DFT results

molybdenum monoarsenide (P4/nmm) (in the unit cell of MoSi) was studied in PBEsol, where its lowest q = 0 optical phonon frequency ν_opt (minus sign if imaginary) equals 170.1 cm^-1, its ρph(300 K) in the ab plane equals 11.36 μΩ-cm, its c-axis electron-phonon resistivity at room temperature equals 13.84 μΩ-cm, its electron-phonon coupling constant λ equals 0.419 and its mean free path of electrons at room temperature equals 7.698 nm.
Within PET-OMat-S+D3(BJ) (machine-learned potential), fluorite-type strontium chloride (-2.4% (111) biaxial strain) is found to have a cell volume per atom of 28 Å³ per atom. Experimentally, unstrained SrCl2 (Fm-3m) has a volume of 28.23 Å³/atom (diffraction).
Sr2CdPbS4 (P2/m) was studied in r2SCAN, where its calculated smallest direct gap equals 2.606 eV.
Ca2TlInBr5Cl (P1) was studied in GW (G0W0 from PBEsol), where its calculated Eg equals 5.2 eV.
GeP (R3m) (on the lattice of SiP) was studied in HSE06+D3(BJ) (remark: doubtful), where its calculated Eg equals 0.4 eV. When unstrained GeP (C2/m) is measured, the band gap is 0.9 eV.
Within HSE12, Pb4Hg2Se4TeS (Cm) is found to have a calculated smallest direct gap of 1.219 eV and a hole conductivity effective mass (directional harmonic mean) of 0.379 m_0.
Ba4Zn3HgAs4 (P1) was studied in PBE0, where its calculated Eg equals 1.4 eV.
Within rVV10, Tl2O2ClI (Pmm2) (+2.4% biaxial strain in the (001) plane) (remark: without LO-TO splitting) is found to have a top zone-centre optical mode of 469 cm^-1.
Fe6GaGe (P4/mmm) was studied in HSE06 (remark: doubtful: it relaxed to a cell whose proportions differ from the given one's by over 8%), where its calculated Eg equals 0.0 eV.
Al5P2As2Sb (Imm2) (P = 6 GPa) was studied in r2SCAN, where its calculated Eg equals 1.0 eV.
Within HSE12, CdGaAlSSe3 (P1) (-1% (001) biaxial strain) is found to have a cell volume per atom of 25 Å³ per atom.
Within MACE-MPA-0 (machine-learned potential), LaCo2BGe (I4mm) (remark: without LO-TO splitting) is found to have a top zone-centre optical mode of 467 cm^-1.
Within r2SCAN, ZrCrAu8 (P4/m) (in the unit cell of ZrTiAu8) (remark: without LO-TO splitting) is found to have a top zone-centre optical mode of 179 cm^-1.
Within LDA, Ta4Nb4CoRu (Cmmm) is found to have a DOS near EF (about ±0.4 eV) of 0.795 states/eV per atom and a largest local spin magnetic moment μ_spin of 0.000 μB.
orthorhombic SrCuO2 (P = 5 GPa) was studied in r²SCAN+SOC, where its calculated Eg equals 0.0 eV. When SrCuO2 (Cmcm) at ambient pressure is measured, the band gap is 1.42 eV (single crystal, 300 K, polarized absorption).
ZrCuGa5 (P4/mmm) was studied in PBEsol (remark: without LO-TO splitting), where its top zone-centre optical mode equals 239 cm^-1.
Within r²SCAN+rVV10, FeNi5 (Cmmm) is found to have a calculated Eg of 0.0 eV.
HfTiNbSe6 (R3) was studied in r²SCAN+D3(BJ), where its ΔEf equals -1.2 eV atom⁻¹.
Within r2SCAN, ZrMoRu (I4mm) (in the unit cell of ZrTaRu) is found to have a (ρλ)_ab of 9.143 10⁻¹⁶ Ω m² and a ρλ along the c-axis of 12.41 10⁻¹⁶ Ω m².
Hf2GeN4 (I-42d) was studied in r2SCAN, where its lowest q = 0 optical phonon frequency ν_opt (minus sign if imaginary) equals 80.60 cm^-1, its average electronic part of the relative permittivity equals 6.867, its directionally averaged long-wavelength refractive index equals 2.620 and its ne − no equals 0.097.
Within WC, BeZnS2 (P-4m2) (+3% (001) biaxial strain) is found to have a strain energy of 10.55 meV atom⁻¹ and a mean in-plane stress σ∥ (positive = tensile) of 3.368 GPa.
ScPt2Zn3 (P6/mmm) (-0.5% (0001) biaxial strain) was studied in r2SCAN (remark: without LO-TO splitting), where its top zone-centre optical mode equals 295 cm^-1.
Within PBEsol, Na5Ga2 (R-3m) is found to have a DOS near EF (about ±0.2 eV) of 0.487 states/eV per atom, a shear modulus (VRH average) of 5.68 GPa, a Young's modulus (Voigt–Reuss–Hill average) of 15.19 GPa, an elastic constant C11 of 32.15 GPa, an elastic constant C12 of 8.94 GPa and an elastic constant C13 of 4.69 GPa.
Cs6OS2 (P-3m1) was studied in r2SCAN (remark: without LO-TO splitting), where its top zone-centre optical mode equals 241 cm^-1.
TlSe-type InGaTe2 (I4/mcm) (P = 4 GPa) was studied in vdW-DF3-opt1, where its lowest q = 0 optical phonon frequency ν_opt (minus sign if imaginary) equals 34.30 cm^-1.
KAuH3 (I4/mmm) was studied in HSE06, where its calculated Eg equals 2.8 eV.
Ti3HfC2N2 (Cmmm) was studied in PBEsol, where its Debye temperature (elastic) equals 786.8 K.
Within r2SCAN, Be2Zn3Se3Te2 (R3m) is found to have a calculated smallest direct gap of 1.370 eV.
Within rigid-ion Morse (force field), rhombohedral barium titanate (+3% (10-10) biaxial strain) (remark: doubtful) is found to have a strain energy of 20.94 meV atom⁻¹ and a mean in-plane stress σ∥ (positive = tensile) of 8.333 GPa.
Y2PbSnO6 (R-3) was studied in r2SCAN, where its calculated Eg equals 3.6 eV.
Within PET-OMat-S (machine-learned potential), BaHBrCl (Pm) is found to have a S-wave velocity of the polycrystalline material of 1.432 km/s and a Debye temperature (elastic) of 158.1 K.
B2NP (P-4m2) was studied in r2SCAN, where its average electron effective mass equals 0.31 m_0.